Computed values

Compound & Space group & Functional & Remark & Cell volume per atom [Å³ per atom] & expt. \\
\hline
SnSb2Se2Te2 & No. 160 & rev-vdW-DF2 & - & 30 & - \\
iron (Fe) & No. 225 & vdW-DF-cx & doubtful & 10 & volume 11.58 Å³/atom (diffraction) \\